Simulation summary

Calculations on tetragonal perovskite monostrontium ruthenate (#140) with r2SCAN yield a density of states within about 0.2 eV of the Fermi energy of 0.241 states/eV per atom, a spin polarisation of the electronic states near the Fermi level of -94.39 % and a largest atomic spin magnetic moment of 1.113 Bohr magnetons. Measurements on SrRuO3 (Pnma) find an ordered moment of 1.4 μB (for Ru, neutron powder diffraction).

Calculations on Ga4InN4Sb (#160) with LAK yield a density of states within about 0.2 eV of the Fermi energy of 0.093 states/eV per atom.

With PBEsol, we obtain for B2 YMg (#221) a density of states within about 0.2 eV of the Fermi energy of 1.248 states/eV per atom, a mean magnitude of the group velocity on the Fermi surface of 2.860 10⁵ m/s, a Drude ħω_p (rms average over x, y and z) of 3.784 eV and a (ρλ)_avg over directions of 11.22 10⁻¹⁶ Ω m².

With optB88-vdW, we obtain for TiZrHf2N4 (#10) a density of states within about 0.2 eV of the Fermi energy of 0.392 states/eV per atom.